DFT results

In experiments on SnO (Cmc21), a = 5, b = 5.72, c = 11.12 Å (diffraction, on the paper's own axes). In experiments on SnO (P4/nmm), the density is 6.45 g/cm³ (given as specific gravity).
Task: estimate the rev-vdW-DF2 result for SnO in Cmc21.
Answer: lattice constant a 4.599 Å, lattice constant b 5.150 Å, lattice constant c 12.12 Å, density 6.231 g/cm³, mean distance to the nearest neighbour 2.162 Å and shortest distance from Sn to another atom 2.161 Å